DFT results

ordered MgS₀.₅Se₀.₅ in P4̄m2 by PBE -> B0 50 GPa
hcp aluminium by EAM (force field) -> B0 81 GPa [lab value: Al (Fm-3m): bulk modulus = 75.5 GPa (99.996% purity)]
europium manganese antimonide EuMnSb₂ in I4/mmm by PET-OMat-S (machine-learned potential) (remark: not the ground state) -> B0 17 GPa
B2 ScAg by SevenNet-0 (machine-learned potential) -> B0 76 GPa
MoSTe in P6₃mc by PBE+D3(BJ) -> B0 59 GPa
2H-copper aluminum dioxide by r2SCAN -> B0 188 GPa [lab value: CuAlO2 (R-3m): bulk modulus = 200 GPa (high-pressure X-ray diffraction)]
magnesium cadmium zinc sulfide MgCdZn₂S₄ in P3m1 by MACE-MPA-0 (machine-learned potential) -> B0 60 GPa
ScPO4 in I-4 by PBE+D3(BJ)-ATM -> B0 8 GPa
TaAg₃ intermetallic in Pm3̄m, cell parameters taken from TaIr₃ by PET-MAD-S 1.6 (machine-learned potential) -> B0 283 GPa
Mo₆IrPt intermetallic in Pm3̄ by PET-OMat-S (machine-learned potential) -> B0 257 GPa
titanium platinum sulfide TiPtS₄ in P3m1 by MACE-MPA-0+D3(BJ) (machine-learned potential) -> B0 55 GPa
sodium gold arsenide NaAuAs in P6₃/mmc by PET-MAD-S 1.6 (machine-learned potential) -> B0 43 GPa
aluminum scandium nitride AlSc₂N₃ in P3̄m1 by PBE -> B0 212 GPa
platinum cobalt nickel silicide Pt₂CoNiSi₄ in Pm by MACE-MPA-0 (machine-learned potential) -> B0 182 GPa
cubic perovskite magnesium titanium trioxide by SevenNet-l3i5 (machine-learned potential) -> B0 185 GPa [lab value: MgTiO3 (R-3): bulk modulus = 161 GPa (single crystal, high-pressure single-crystal X-ray diffraction)]
calcium zinc oxide CaZnO₂ in P3m1 by rigid-ion Morse (force field) -> B0 92 GPa
Pb2HfNbO6 in P4/mmm by MACE-MPA-0 (machine-learned potential) -> B0 165 GPa
Zr₁₀AlGaPb₆ intermetallic in P3̄1m by PET-MAD-S 1.6 (machine-learned potential) -> B0 91 GPa
MgCdSe2 in R-3m, on the lattice of MgZnSe2 by PET-MAD-S 1.6 (machine-learned potential) -> B0 99 GPa
Pb₃C₂Ge in I4̄m2 by PBE -> B0 55 GPa
TiCu intermetallic in P6̄m2 by EAM (force field) (remark: doubtful: it relaxed to a cell whose proportions differ from the given one's by over 8%) -> B0 97 GPa
rock-salt chromium(III) nitride in Fm3̄m by PBE (remark: not the ground state) -> B0 200 GPa [lab value: bulk modulus = 257 GPa (powder, 300 K, synchrotron X-ray diffraction in a large-volume press)]
barium zirconium ruthenium oxide Ba₂ZrRuO₆ in P4/mmm by SevenNet-0 (machine-learned potential) -> B0 149 GPa
ScN (scandium(III) nitride) in P6₃mc, cell parameters taken from InN by PBE -> B0 83 GPa [lab value: ScN (Fm-3m): bulk modulus = 221 GPa (powder, synchrotron XRD in a diamond anvil cell to 53.9 GPa)]
copper indium gallium oxide Cu₂InGaO₄ in P3̄m1 by RPBE -> B0 111 GPa
rock-salt lithium bromide by PET-OMAD-S+D3(BJ) (machine-learned potential) -> B0 31 GPa [lab value: bulk modulus = 23.5 GPa (ultrasonic)]
rock-salt germanium(II) selenide in Fm3̄m by PBE+SOC -> B0 59 GPa [lab value: GeSe (Pnma): bulk modulus = 37.9 GPa]
WMoAgAl₅ intermetallic in P4/mmm by PET-MAD-S 1.6 (machine-learned potential) -> B0 143 GPa
CuAl5 in R-3c by EAM (force field) -> B0 91 GPa
barium hafnium titanium oxide Ba₃HfTi₂O₉ in Cmm2 by MACE-MPA-0 (machine-learned potential) -> B0 130 GPa
Co4Ni3Al7 in P3m1 by SevenNet-l3i5 (machine-learned potential) -> B0 141 GPa
rock-salt hafnium(III) nitride by PBE -> B0 270 GPa [lab value: bulk modulus = 260 GPa]